Computed values

| Formula | Space group | System | measured | Theory | Remark | Theoretical VBM–CBM gap [eV] |
|---|---|---|---|---|---|---|
| RuFe | Cmmm | at 4 GPa | - | DFT-PBEsol | - | 0.00 |
| rutile-type FeF₂ | - | (001) in-plane biaxial strain of +2%, no out-of-plane cell relaxation | - | DFT-PBEsol | - | 0.21 |
| trigonal ordered MgS₀.₅Se₀.₅ | P3m1, No. 156 | - | - | DFT-HSE06 | - | 3.89 |
| rhombohedral ordered GaP₀.₂₅As₀.₇₅ | R3m, No. 160 | in the unit cell of In₄PAs₃ | GaP0.25As0.75 (alloy, F-43m): band gap = 1.72 eV (film, photoluminescence) | DFT-HSE06 | - | 0.00 |
| monoclinic PbMgGe₂N₄ | Cm, No. 8 | - | - | PBE0@PBE | doubtful: the k-points may have missed a band edge, or a crossing of bands | 2.84 |
| trigonal GeBi₃SbTe₇ | P3m1, No. 156 | - | - | DFT-PBEsol | - | 0.33 |
| alpha-SnCsBr₃ | - | under uniaxial strain of +2% in the [110] direction, other dimensions fixed | - | HSE06@PBE | - | 1.29 |
| In2GaPAs2 | P3m1 | +3% uniaxial strain along [0001] | - | HSEsol | - | 0.41 |
| Ti2TaAl3 | Pmmm | +1% biaxial strain in the (100) plane | - | DFT-PBE | - | 0.00 |
| rhombohedral AlInScYO₆ | R3, No. 146 | - | - | DFT-HSE06 | - | 5.29 |
| Ga2SeTe2 | - | sheet, on the lattice of Sc2SeTe2 | - | DFT-r2SCAN | - | 0.00 |
| InSbSeTe₂ | - | sheet | - | TPSS | - | 0.18 |